Computed values

formula & symmetry & case & theory & remark & result & experiment \\
\hline
trigonal O6 Pb1 Ru1 Te1 & P312, trigonal & - & SOGGA & - & total magnetic moment per atom 0.22 μB/atom & - \\
AlSb & F-43m & +2% uniaxial strain along [110] & PBEsol & without LO-TO splitting & top zone-centre optical mode 311 cm⁻¹ & unstrained AlSb (F-43m): highest zone-centre phonon = 319 cm⁻¹ (infrared reststrahlen reflectivity) \\
Rh3AuZn2 & P4/mmm & - & PET-OMAD-S (machine-learned potential) & - & largest normal-mode wavenumber at the simulation cell's Brillouin-zone center 255.9 cm⁻¹ & - \\
orthorhombic Au1 Cs1 Mg1 Te2 & Cmme, orthorhombic & - & PBEsol & - & ΔHf -0.73 eV/atom & - \\
cubic Cu4 Hf1 W1 & F4̄3m, cubic & - & PBEsol & - & C44 64.27 GPa; largest on-site spin moment 0.412 μ_B; Poisson's ratio from the Hill-averaged bulk and shear moduli 0.347; polycrystalline P-wave velocity 4.606 km/s; transverse acoustic velocity vT in polycrystalline form 2.231 km/s; elastic-constant Debye temperature TD 314.5 K & - \\
tetragonal ordered Mg₀.₈Hg₀.₂O & I4/m, tetragonal & - & r2SCAN & doubtful & mh* (harmonic average over directions) 1.832 mₑ & - \\
tetragonal As1 Ga1 In1 P1 & P4̄m2, tetragonal & +1.5% uniaxial deformation along [001], cell otherwise fixed & r2SCAN & - & lowest optical phonon frequency at Γ (imaginary shown as negative) 53.09 cm⁻¹ & - \\
tetragonal Ag1 Cu2 Y3 & P4/mmm, tetragonal & - & HSE06 & - & ΔHf -0.29 eV/atom & - \\
cubic Ni4 Rh1 Ta1 & F4̄3m, cubic & ε_biax = +1.5% in the (001) plane & r2SCAN & - & electronic DOS in a window of about ±0.2 eV centered on the Fermi energy 1.055 states/eV per atom; strain energy 7.238 meV atom⁻¹; half-trace of the in-plane stress tensor (compression negative) 6.243 GPa & - \\
tetragonal ordered Ba₀.₅Ca₀.₅Eu₂ & P4/mmm, tetragonal & - & r2SCAN & - & lowest optical phonon frequency at Γ (imaginary shown as negative) 24.71 cm⁻¹ & - \\
tetragonal ordered Ti₁.₅Hf₀.₅In & P4/mmm, tetragonal & - & r²SCAN+SOC & - & electronic DOS in a window of about ±0.2 eV centered on the Fermi energy 0.856 states/eV per atom & - \\
tetragonal Cu1 Ga2 La1 Zn1 & I4̄m2, tetragonal & - & r2SCAN & - & lowest optical phonon frequency at Γ (imaginary shown as negative) 55.45 cm⁻¹ & - \\
2H-YCuO₂ & - & ε_[0001] = -1.6%, uniaxial & r²SCAN+D3(BJ)-ATM & - & ε(0) 10.2 & - \\
monoclinic Au2 Bi1 Cs1 K3 Sb1 & Pm, monoclinic & - & SevenNet-l3i5 (machine-learned potential) & doubtful: it relaxed to a cell whose proportions differ from the given one's by over 8% & volume per atom 38.7 Å³ per atom & - \\
tetragonal Br1 I1 O1 Rb4 & I4mm, tetragonal & - & r2SCAN & - & volume per atom 38.5 Å³ per atom & - \\
orthorhombic Co2 Ni2 Pd1 Pt1 & Imm2, orthorhombic & - & EAM (force field) & - & G_Hill 74.21 GPa; Hill-averaged Young's modulus 198.5 GPa; largest normal-mode wavenumber at the simulation cell's Brillouin-zone center 452.7 cm⁻¹; Poisson's ratio from the Hill-averaged bulk and shear moduli 0.337; polycrystalline P-wave velocity 4.989 km/s; transverse acoustic velocity vT in polycrystalline form 2.471 km/s & - \\